SevenNet-l3i5 (machine-learned potential) gives InHSe (P-1) (remark: doubtful: it includes the strain energy of another functional's geometry) a formation enthalpy of -0.34 eV atom⁻¹. PBEsol gives LaFeO3 (lanthanum iron oxide) (R-3c, no. 167) (up-up-down-down magnetic structure) an average DOS within approximately ±0.4 eV of the Fermi level of 0.633 states/eV per atom, a maximum site-projected spin moment of 2.340 μ_B and an energy relative to the FM-initialized state of 120.4 meV per Fe atom. Experimentally, LaFeO3 (Pnma) has an ordered moment of 4.4 μB (for Fe, at 110 K, by neutron diffraction, on a polycrystal).